Computed values

| formula | symmetry | experimental value | functional | result |
|---|---|---|---|---|
| L10 iron palladium | P4/mmm, tetragonal | ordered moment 3.01 μB (for Fe, extrapolated from room temperature to 0 K, by neutron diffraction) | DFT (PBE) | elastic stiffness coefficient c12 66.97 GPa; elastic stiffness coefficient c13 127.8 GPa; elastic stiffness coefficient c33 252.5 GPa; elastic stiffness coefficient c44 96.08 GPa; largest local spin magnetic moment μ_spin 2.963 μB |
| B2 LuIr | Pm-3m | - | DFT (PBEsol) | elastic stiffness coefficient c12 166.2 GPa; elastic stiffness coefficient c44 79.40 GPa |